DFT results

SnP2S6 [R3], sheet, 1 layer by HSE06@PBE -> calculated smallest direct gap 2.262 eV
Pb2SSe [P4mm] by DFT-HSE06 -> calculated smallest direct gap 0.626 eV; vs measured: PbS0.5Se0.5 (alloy, Fm-3m): band gap = 0.33 eV (300 K)
rutile titanium(IV) oxide [P4_2/mnm], (101) surface plane, 7.5 Å film by DFT-PBE -> calculated smallest direct gap 1.899 eV; vs measured: bulk TiO2 (rutile, P42/mnm): smallest direct gap = 3.2 eV
platinum disulphide [P-3m1], freestanding sheet, 3 layers by optB88-vdW -> calculated smallest direct gap 1.147 eV
calcium dicarbide-II [C2/c], (010) surface plane, 6.1 Å film by DFT-r2SCAN -> calculated smallest direct gap 2.206 eV
YNbO4 [P2/c], (001) surface, 7.9 Å film by DFT-PBEsol -> calculated smallest direct gap 3.666 eV; vs measured: bulk YNbO4 (monoclinic fergusonite, C2/c): band gap = 4.55 eV (powder, UV-vis diffuse reflectance)
RbBa2PCl2 [P-6m2], (11-20) surface plane, 6.7 Å film by PBE0@PBE -> calculated smallest direct gap 1.745 eV
ZnHg2S2Se [P3m1], (11-20) surface plane, 8.3 Å film by DFT-PBE -> calculated smallest direct gap 1.066 eV